First-principles data

Within r2SCAN, hexagonal Cu$_2$ZrSb (P6$_3$/mmc) is found to have a cell volume per atom of 17.1 Å³/atom.

trigonal K$_5$CsSb$_2$ (P3m1) was studied in LDA, where its Hill-averaged shear modulus G$_H$ equals 7.95 GPa, its Young's modulus (Voigt–Reuss–Hill average) equals 20.60 GPa, its single-crystal elastic constant C11 equals 30.68 GPa, its single-crystal elastic constant C12 equals 14.30 GPa and its single-crystal elastic constant C13 equals 6.61 GPa.

tetragonal Pd$_2$Ni$_2$SbAs (P4mm) was studied in SevenNet-l3i5 (machine-learned potential), where its cell volume per atom equals 15.4 Å³/atom.

Within GW (G0W0@PBE), BaSrO2 (P-6m2) is found to have a computed bandgap energy of 4.01 eV.

Cu2InAlSSe3 (P1) was studied in PBEsol, where its strong-absorption onset (α = 10 μm⁻¹) equals 1.675 eV, its reflectance at 589 nm equals 31.27 %, its refractive index n (λ = 589 nm) equals 3.075, its extinction coefficient k at 589 nm equals 1.137, its refractive index n (λ = 193 nm) equals 2.130 and its extinction coefficient k at 193 nm equals 2.209.

monoclinic C$_{26}$H$_{10}$F$_4$S$_4$ (P2$_1$/c) (pressure: 2 GPa) was studied in r2SCAN+D3(BJ) (remark: doubtful: the k-points may have missed a band edge, or a crossing of bands), where its reciprocal of the direction-averaged inverse hole effective mass equals 4.159 m₀.

monoclinic Ag$_3$PtZn (Cm) was studied in PET-MAD-S 1.6 (machine-learned potential), where its formation energy per atom equals -0.08 eV/atom.

MgY2GaO (P4/mmm) was studied in PBEsol, where its lowest zone-center optical phonon frequency (negative if imaginary) equals 110.8 cm⁻¹.

Within BEEF-vdW, Ag4Au5Mn (P2/m) (remark: not the ground state; doubtful: it includes the strain energy of another functional's geometry) is found to have a formation energy per atom of -0.03 eV/atom.

Within HSE06, monoclinic Pt$_2$Ta$_3$ZrGe$_4$ (Cm) (uniaxially strained by -1% along [001]) is found to have a cell volume per atom of 16.7 Å³/atom.

Within r2SCAN, tetragonal CuRb$_2$Br$_7$ (I4/mmm) is found to have an electron band mass of 0.27 m₀.

Within HSE12s, CsHgNO3Cl2 (P63/mmc) (+0.5% biaxial strain in the (10-10) plane) is found to have a computed min. direct gap of 5.286 eV. Experimentally, unstrained CsHgNO3Cl2 (P63/mmc) has a band gap of 3.1 eV.

Within SCAN, rhombohedral CoMn$_3$W$_2$ (R$\bar{3}$m) is found to have a DOS near E$_F$ (about ±0.2 eV) of 0.980 states/eV per atom.

tetragonal Rh$_3$Mn$_2$Cd (P4/mmm) was studied in r2SCAN, where its magnetic moment equals 1.39 Bohr magnetons per atom.

Li4Sr4As3P (Pm) (at 2 GPa) was studied in HSE06, where its electron band mass equals 0.46 m₀.

orthorhombic TiSc$_2$N$_3$ (Cmcm) was studied in r2SCAN+D3(BJ), where its DOS near E$_F$ (about ±0.4 eV) equals 0.220 states/eV per atom.

Within PBEsol, tetragonal Cr$_5$B$_3$ (I4/mcm) (+1.5% (001) biaxial strain, out-of-plane dimension fixed) is found to have a DOS near E$_F$ (about ±0.4 eV) of 0.830 states/eV per atom, a strain energy E$_s$ of 9.171 meV atom⁻¹ and a mean in-plane normal stress in the tension-positive convention of 10.58 GPa.

HfZnGa2 (P4/mmm) was studied in PBEsol, where its DOS near E$_F$ (about ±0.2 eV) equals 0.271 states/eV per atom, its average electron speed at the Fermi level equals 8.661 10⁵ m/s, its Hill-averaged shear modulus G$_H$ equals 69.48 GPa, its Young's modulus (Voigt–Reuss–Hill average) equals 174.3 GPa, its single-crystal elastic constant C11 equals 200.0 GPa and its single-crystal elastic constant C12 equals 74.60 GPa.

monoclinic lithium chromium oxide (C2/m) (+1.5% equibiaxial strain in (001)) was studied in SCAN, where its maximum atom-resolved spin moment equals 2.769 μ_B. As measured, unstrained LiCrO2 (R-3m) has an ordered moment of 2.68 μB (for Cr, neutron diffraction).

Within PBEsol, BiSc3O6 (R-3) (on the lattice of YSc3O6) is found to have a strong-absorption onset (α = 10 μm⁻¹) of 3.851 eV, a reflectance at 589 nm of 17.78 %, a refractive index n (λ = 589 nm) of 2.458, an extinction coefficient k at 589 nm of 0.000, a refractive index n (λ = 193 nm) of 2.275 and an extinction coefficient k at 193 nm of 1.608.

tetragonal Al$_5$W$_2$Ti (P4/mmm) (uniaxially strained by +0.5% along [110]) was studied in r2SCAN, where its cell volume per atom equals 15.2 Å³/atom.

Within PBEsol, orthorhombic AlLaBaO$_4$ (Imma) is found to have a reciprocal of the direction-averaged inverse hole effective mass of 1.512 m₀.

Within r2SCAN+rVV10, trigonal Ge$_2$Cd$_2$SeTe$_3$ (P3m1) is found to have a DOS near E$_F$ (about ±0.2 eV) of 0.215 states/eV per atom.

CsKIn2F6 (R3) was studied in r2SCAN, where its unit cell dimension a equals 6.623 Å, its c lattice constant equals 15.54 Å, its density equals 4.352 g/cm^3, its nearest-neighbor distance averaged over all atoms equals 2.292 Å, its smallest first-neighbour distance of fluorine equals 2.089 Å and its longest center-to-vertex distance in the F coordination polyhedron equals 2.104 Å.